AlCo2Ta (Fm-3m, no. 225), +0.5% biaxial strain in the (001) plane | PBEsol (remark: doubtful: the smearing may have much effect on the result) | magnetic moment per atom: 0.49 μB per atom; vs lab value: unstrained AlCo2Ta (L2_1, Fm-3m): saturation moment per atom 0.375 μB
AlPt2Cr (P4/mmm, no. 123), on the lattice of CrPt2Ga | v2-sregTM | magnetic moment per atom: 0.00 μB per atom
RuCa2O4 (Cmce, no. 64), at 4 GPa | PBEsol | magnetic moment per atom: 0.15 μB per atom
MoTiS2Te2 (P-6m2, no. 187), +2.25% biaxial strain in the (0001) plane, other dimensions held | LDA (remark: doubtful: the smearing may have much effect on the result) | magnetic moment per atom: 0.00 μB per atom
ordered Hf0.5Zr0.5Fe2 (P-3m1, no. 164), on the lattice of HfTiFe4 | LDA | magnetic moment per atom: 0.85 μB per atom
MnGeSe4 (P2/m, no. 10), spins ferromagnetic | v2-sregTM | magnetic moment per atom: 0.46 μB per atom
Al5Cr2V2 (Immm, no. 71), +2% biaxial strain in the (001) plane, other dimensions held | optPBE-vdW | magnetic moment per atom: 0.20 μB per atom
In2CoSc3 (P4/mmm, no. 123) | r²SCAN | magnetic moment per atom: 0.08 μB per atom
SrCuCrS3 (P21/m), spins up-up-down-down | LDA (VWN)+U | magnetic moment per atom: 0.00 μB per atom
PtDySb (I-4m2, no. 119), at 3 GPa | MGGAC | magnetic moment per atom: 0.00 μB per atom
Hf3VS4Te4 (P3m1, no. 156) | rMS-RPBEl | magnetic moment per atom: 0.10 μB per atom
Mn2RuInN (P4/mmm) | LDA | magnetic moment per atom: 0.50 μB per atom
ReRu2Sb (Fm-3m), on the lattice of MnRu2Sb | PBEsol | magnetic moment per atom: 0.62 μB per atom
NbSnVS6 (Cm, no. 8) | LDA (remark: doubtful: the smearing may have much effect on the result) | magnetic moment per atom: 0.05 μB per atom
LiFeSn2O6 (R3), spins up-up-down | r²SCAN | magnetic moment per atom: 0.17 μB per atom
Al2MoSbO8 (Cmmm, no. 65) | PBEsol (remark: not the ground state) | magnetic moment per atom: 0.08 μB per atom
ZnMn3 (R-3m, no. 166) | LDA | magnetic moment per atom: 0.00 μB per atom
Mn2CuCoSe4 (P-42m) | mBEEF | magnetic moment per atom: 1.21 μB per atom
MnO4 (P2/m), spins ferromagnetic | r²SCAN+D3(BJ) | magnetic moment per atom: 0.20 μB per atom
IrCo4Ti (F-43m, no. 216) | PBEsol | magnetic moment per atom: 0.98 μB per atom
CuGdO3 (R-3c, no. 167) | PBEsol+U | magnetic moment per atom: 1.40 μB per atom
Co7Ag (P-6m2, no. 187) | BEEF-vdW | magnetic moment per atom: 1.45 μB per atom
RuNaO3 (P21/m, no. 11) | TPSS | magnetic moment per atom: 0.20 μB per atom
Cu2USi2 (I4/mmm, no. 139) | PBEsol+SOC | magnetic moment per atom: 0.40 μB per atom; vs lab value: net moment 0.35 μB/atom (at 2 K, by magnetisation measurements, on a single crystal)
C4H8CuN2O4 (P21/c, no. 14), at 4 GPa | MN15 | magnetic moment per atom: 0.05 μB per atom
L10 FePt (P4/mmm), at 8 GPa | OFR2 | magnetic moment per atom: 1.61 μB per atom; vs lab value: FePt (P4/mmm) at ambient pressure: net moment 1.7 μB/atom
Ni2Ru2CoRh (Cm, no. 8), at 4 GPa | MS-PBEl | magnetic moment per atom: 0.46 μB per atom
Ce2S2Te (P-3m1, no. 164), on the lattice of Lu2S2Te | PBEsol | magnetic moment per atom: 0.39 μB per atom
LaIrSbO6 (P-31c) | r²SCAN | magnetic moment per atom: 0.11 μB per atom
BiFeBa2O6 (Fm-3m, no. 225) | MS-B86bl (remark: not the ground state) | magnetic moment per atom: 0.30 μB per atom
Sn2Co4LuLa3 (Amm2, no. 38) | PBEsol | magnetic moment per atom: 0.12 μB per atom
CoIr4Ta3 (P4/mmm, no. 123), on the lattice of Ta3Ir4Al | PBEsol | magnetic moment per atom: 0.31 μB per atom